Calculated properties

Task: estimate the derived from AMSET without the carriers' screening of phonons (r2SCAN's bands fitted to HSE06's, with spin-orbit coupling), and from the phonons' Boltzmann equation (r2SCAN+rVV10) result for GeAsSe [Pnna].
Answer: dimensionless figure of merit at 600 K, optimised over electron concentration, with the phonon thermal conductivity scaled from 300 K 0.35

Q: What does r2SCAN+U give for CsMnO2 [I-42d]?
A: The atomic volume is 18.9 Å³/atom.

Q: What does DFT-r2SCAN give for Sr2Al2TaNbO10 [P2/c]?
A: The atomic volume is 13.3 Å³/atom.

Task: estimate the the Boltzmann equation for a metal (r2SCAN, scaled by Ziman's formula, with PBEsol's spin-orbit correction) result for Ti2AuN [P63/mmc].
Answer: phonon contribution to the resistivity at 77 K from Ziman's formula with the r2SCAN functional and any spin-orbit coupling (SOC) correction 4.10 μΩ-cm

Measurements on TiSnO3 (R-3) find a band gap of 1.82 eV (powder, diffuse reflectance).
Q: What does DFT-HSE06 give for TiSnO3 [R3m]?
A: The calculated bandgap energy is 2.74 eV.

Q: What does PBEsol, for the best-conducting or the mean polarisation give for Mg2PtAuSnSb [R3m] (wavelength: 633, thickness: 10) (remark: above a zero of ε1 at 1.97 eV that is too damped to count)?
A: The ħω_p of the lowest plasmon (most conductive polarisation or polarisation average) is 13.66 eV.

Q: What does DFT-r2SCAN give for Na3Fe2RhAs3 [Pmmn]?
A: The net magnetization is 0.00 μB/atom.

Q: What does DFT-r2SCAN give for BaAu2O2 [I41/amd]?
A: The ρ is 9.77 g/cc, the energy above the lowest-energy combination of other phases is 77 meV atom⁻¹ and the crystal binding energy relative to isolated atoms is 4.18 eV atom⁻¹.

Task: estimate the DFT-r2SCAN result for Cs2YReN4 [Pmn21].
Answer: atomic volume 22.8 Å³/atom

Q: What does derived from AMSET without the carriers' screening of phonons (r2SCAN's bands fitted to HSE06's, with spin-orbit coupling), and from the phonons' Boltzmann equation (r2SCAN+U) give for AgCu3O2 [R-3m] (temperature: 300)?
A: The dimensionless figure of merit at 900 K, optimised over electron concentration, with the phonon thermal conductivity scaled from 300 K is 0.97.

Q: What does DFT-PBEsol give for Mg3TaN3F [Pm-3m]?
A: The bulk modulus K is 198 GPa.

Task: estimate the DFT-r2SCAN result for Ba2CoReO6 [Fm-3m].
Answer: atomic volume 13.1 Å³/atom